First-principles data

r2SCAN meta-GGA predicts that KAg2AsO4 (I-42m) (+3% uniaxial strain along [110]) has a calculated smallest valence-to-conduction band gap at the same k-point of 1.409 eV. DFT-LDA predicts that ordered MoS0.75Se0.5Te0.75 (P3m1, No. 156) (remark: doubtful: the gap is so narrow that the bands may be crossed or inverted) has a calculated smallest valence-to-conduction band gap at the same k-point of 0.458 eV. HSE06@PBE gives Cd2MgS3 (I-4m2) (on the lattice of Cd2MgSe3) a calculated smallest valence-to-conduction band gap at the same k-point of 2.277 eV. WC gives ordered Mg0.25Zn0.5Hg0.25Se (Pmm2, No. 25) ((001) plane strained biaxially by +0.5%) a calculated smallest valence-to-conduction band gap at the same k-point of 0.571 eV. DFT-LDA predicts that ordered Ge1.5Si1.5N4 (R-3m, No. 166) has a calculated smallest valence-to-conduction band gap at the same k-point of 2.524 eV. GW (G0W0@PBE) predicts that HfPtSi (F-43m, No. 216) has a calculated smallest valence-to-conduction band gap at the same k-point of 2.711 eV. HSE06@PBE gives CdMgO3Zn (P3m1, No. 156) (+2% biaxial strain in (11-20), no Poisson relaxation) a calculated smallest valence-to-conduction band gap at the same k-point of 2.468 eV. DFT (PBEsol) predicts that ordered Si0.5Ge0.5 (Cm, No. 8) (applied [010]–[001] shear of +4.5%) has a calculated smallest valence-to-conduction band gap at the same k-point of 0.857 eV. HSE06@PBE gives CsPt2Se3 (R-3m, No. 166) (6 GPa) a calculated smallest valence-to-conduction band gap at the same k-point of 1.514 eV. PBEsol+D3(BJ) predicts that beta-germanium nitride has a calculated smallest valence-to-conduction band gap at the same k-point of 1.947 eV. PBE0@PBE predicts that W3MoO12 (P4) (-2% biaxial strain in the (100) plane) has a calculated smallest valence-to-conduction band gap at the same k-point of 3.035 eV. WC predicts that In3AlSb2As2 (C2) (remark: doubtful: the gap is so narrow that the bands may be crossed or inverted) has a calculated smallest valence-to-conduction band gap at the same k-point of 0.073 eV. PBE+D3(BJ) predicts that SnBi2Sb2Te7 (P-3m1) (remark: doubtful: the gap is so narrow that the bands may be crossed or inverted) has a calculated smallest valence-to-conduction band gap at the same k-point of 0.123 eV. SCAN predicts that Ge2HfO8Si (C2/m, No. 12) (cell parameters taken from HfTi2SiO8) has a calculated smallest valence-to-conduction band gap at the same k-point of 2.460 eV. r2SCAN meta-GGA predicts that INa3O (Pm-3m, No. 221) ((001) plane strained biaxially by +1.2%) has a calculated smallest valence-to-conduction band gap at the same k-point of 2.476 eV. HSE06@PBE gives BeGa2O4 (P2_1/m, No. 11) ((001) plane strained biaxially by +1.2%) a calculated smallest valence-to-conduction band gap at the same k-point of 4.433 eV. B3LYP predicts that MgO (F-43m) has a calculated smallest valence-to-conduction band gap at the same k-point of 5.649 eV. In experiments on MgO (Fm-3m), the band gap is 7.8 eV. HSE06 hybrid DFT gives Y2O3 (yttrium oxide) (P6/mmm, No. 191) a calculated smallest valence-to-conduction band gap at the same k-point of 3.725 eV. In the lab, Y2O3 (cubic bixbyite, Ia-3) shows an optical gap of 5.71 eV (powder, diffuse reflectance). GW (G0W0@PBE) gives anatase-type zirconia (I4_1/amd, No. 141) a calculated smallest valence-to-conduction band gap at the same k-point of 5.946 eV. Experimentally, ZrO2 (monoclinic, P21/c) has a smallest direct gap of 5.3 eV (electron energy loss spectroscopy). BLYP gives ordered Ba0.5Sr0.5ZrO3 (P4/mmm, No. 123) ((001) plane strained biaxially by +3%) a calculated smallest valence-to-conduction band gap at the same k-point of 3.398 eV. HSE06@PBE gives ordered Hf0.75Zr0.25O2 (Pmm2, No. 25) ((010) plane strained biaxially by +3%) a calculated smallest valence-to-conduction band gap at the same k-point of 6.387 eV. PBE+D2 predicts that wurtzite beryllium selenide has a calculated smallest valence-to-conduction band gap at the same k-point of 4.009 eV. Experimentally, BeSe (zincblende, F-43m) has a smallest direct gap of 5.5 eV (direct gap at zone centre). DFT (PBEsol) predicts that cubic perovskite strontium titanate (+1% uniaxial deformation along [110]) has a calculated smallest valence-to-conduction band gap at the same k-point of 2.138 eV. Measurements on unstrained SrTiO3 (cubic perovskite, Pm-3m) find a smallest direct gap of 3.75 eV (Γ-Γ). DFT (PBE) predicts that BF10PPb (P-62m, No. 189) has a calculated smallest valence-to-conduction band gap at the same k-point of 5.972 eV.